{"compound": "Nb₃W", "space_group": "Pm-3n, #223", "system": "under +3.38% shear between [001] and [110]", "method": "SCAN", "density of states within about 0.2 eV of the Fermi level [states/eV per atom]": 1.153}
{"compound": "Zr2Si3C5", "space_group": "I-4m2", "method": "HSE06", "remark": "doubtful", "calculated band gap [eV]": 0.3}
{"compound": "MgBiSbF₁₂", "space_group": "P1, #1", "system": "(001) biaxial strain, ε∥ = +3%, ε⊥ = 0", "method": "HSE06+D3(BJ)", "remark": "without LO-TO splitting", "top optical phonon [cm-1]": 706}
{"compound": "HgZrPd", "space_group": "P4/nmm, #129", "method": "PBEsol", "energy of formation [eV/atom]": -0.4}
{"compound": "Ag₂CuAsTe₄", "space_group": "I-4, #82", "system": "+1% isotropic strain within the (110) plane", "method": "LDA", "density of states within about 0.2 eV of the Fermi level [states/eV per atom]": 0.380, "energy relative to the unstrained cell [meV/atom]": 1.452, "mean in-plane stress, positive in tension [GPa]": 0.709}
{"compound": "Zr2N2S", "space_group": "I4/mmm", "method": "SG4", "volume [Å³/atom]": 20, "lab value": "Zr2N2S (P-3m1): volume 14.43 Å³/atom (diffraction)"}
{"compound": "NaHClF", "space_group": "Pmn21", "method": "HSE06", "calculated band gap [eV]": 6.3}
{"compound": "Sr₅CaAg₄Zn₂", "space_group": "C2/m, #12", "system": "4 GPa", "method": "HSE06", "volume [Å³/atom]": 27}
{"compound": "LaYPt2", "space_group": "Amm2", "method": "HSE06", "transverse speed of sound in a polycrystal [km/s]": 1.682, "elastic Debye temperature [K]": 196.2}
{"compound": "GaAl₃Sb₄", "space_group": "R3m, #160", "method": "r2SCAN", "volume [Å³/atom]": 29}
{"compound": "BaSrTa₂N₂Se₄", "space_group": "I4mm, #107", "method": "r²SCAN+rVV10", "energy of formation [eV/atom]": -1.3}
{"compound": "BaCaPd₄Zn₄", "space_group": "Cmmm, #65", "method": "MACE-MPA-0 (machine-learned potential)", "energy of formation [eV/atom]": -0.5}